DFT results

At the LDA level, Pt6Li6Zn2SnGe (Fmm2) shows a calculated energy gap of 0.00 eV.

According to HSE06@PBE, monoclinic ordered GaTe0.375Se0.375S0.25 (No. 8) has a calculated energy gap of 1.28 eV.

According to HSE06@PBE, Y2Ge2Te5 (P3m1) (P3m1 order with 43% unlike pairs) has a calculated energy gap of 0.53 eV.

At the PBEsol+U level, orthorhombic Sr2TiPbO6 (No. 38) shows a calculated energy gap of 0.93 eV.

According to PBEsol, cubic double perovskite Sr2NiMoO6 has a calculated energy gap of 0.62 eV. Measurements on Sr2NiMoO6 (I4/m) find a band gap of 2.1 eV (nanostructure, optical absorption).

At the LDA (VWN) level, HfTaC2 (P4/mmm) (on the lattice of TiTaC2) shows a calculated energy gap of 0.00 eV.

According to LDA, NbW2C2N (P3m1) (+3% biaxial strain in the (0001) plane, other dimensions held) has a calculated energy gap of 0.00 eV.

At the HSE06 level, hexagonal ordered Si0.5Sn0.5 (No. 186) shows a calculated energy gap of 0.78 eV.

At the r2SCAN level, CoNiGeSi (P21/m) (+2% biaxial strain in the (010) plane) shows a calculated energy gap of 0.00 eV.

According to PBE, SrRuO3 (C2/m) (-2% biaxial strain in the (100) plane) has a calculated energy gap of 0.00 eV. When unstrained SrRuO3 (Pnma) is measured, the band gap is 0 eV (a metal, no gap).

According to r2SCAN, Sr3HfZr2O9 (P4/mmm) (-1% uniaxial strain along [001]) has a calculated energy gap of 3.93 eV.

According to PBE, monoclinic Hf3Ta2NbC6 (No. 12) (biaxially strained by +1% in the (001) plane) has a calculated energy gap of 0.00 eV.

At the LDA level, trigonal Sc2Ge2O5 (No. 164) shows a calculated energy gap of 1.00 eV.

According to rev-vdW-DF2, orthorhombic YSc4InN6 (No. 38) (biaxially strained by +2.4% in the (001) plane) has a calculated energy gap of 1.05 eV.

According to PBE, monoclinic CuSnZn2O4 (No. 12) (biaxially strained by -1.5% in the (001) plane) has a calculated energy gap of 0.00 eV.

According to PBE, orthorhombic NiCu7 (No. 65) (under 8 GPa pressure) has a calculated energy gap of 0.00 eV.